Calculated properties

[PBEsol+D3] wurtzite GaN (P63mc, #186): calculated bandgap = 1.94 eV; vs observed: band gap 3.5 eV (bulk)
[LAK] AuW (Pm-3m, #221): calculated bandgap = 0.00 eV
[MACE-MPA-0+D3(BJ) (machine-learned potential)] rhombohedral Bi2Se3 (R-3m), at 3 GPa: cell volume per atom = 26.7 Å3/atom; vs observed: Bi2Se3 (R-3m) at ambient pressure: volume 28.38 Å³/atom (diffraction)
[MACE-MPA-0+D3(BJ) (machine-learned potential)] ordered Zr0.5Ti0.5SSe (P3m1, #156): compression modulus = 44 GPa
[PET-OMat-S (machine-learned potential)] Ga6PAs2Sb3 (Pm), -0.5% uniaxial strain along [010]: cell volume per atom = 26.3 Å3/atom
[PBEsol] Co2OS (P-6m2, #187), at 2.5 GPa: calculated bandgap = 0.00 eV
[SevenNet-l3i5 (machine-learned potential)] ordered Cd0.25Hg0.25Zn0.5S (P3m1, #156), P3m1 order with 30% unlike pairs: GH = 18.70 GPa, Young's modulus E in the Hill approximation = 50.69 GPa, elastic stiffness coefficient c11 = 80.93 GPa, elastic stiffness coefficient c12 = 47.14 GPa, elastic stiffness coefficient c13 = 41.19 GPa, elastic stiffness coefficient c33 = 108.8 GPa
[PBE] ordered In0.75Ga0.25Sb (R3m, #160): formation energy per atom = -0.12 eV/atom
[r2SCAN] AlFeBi2O6 (R-3, #148), -1% biaxial strain in the (0001) plane: magnetic moment per atom = 0.50 Bohr magnetons per atom
[MACE-MPA-0 (machine-learned potential)] Au4Co4YLaAs4 (Pm, #6), +1% uniaxial strain along [100]: cell volume per atom = 17.4 Å3/atom
[PBE+D3(BJ)] ordered GaTe0.25Se0.5S0.25 (P3m1, #156), -4.5% biaxial strain in the (0001) plane (remark: doubtful: the gap is so narrow that the bands may be crossed or inverted): calculated smallest valence-to-conduction band gap at the same k-point = 0.500 eV
[PBEsol] YHO2 (Pnma) (remark: doubtful: it includes the strain energy of another functional's geometry): formation energy per atom = -2.72 eV/atom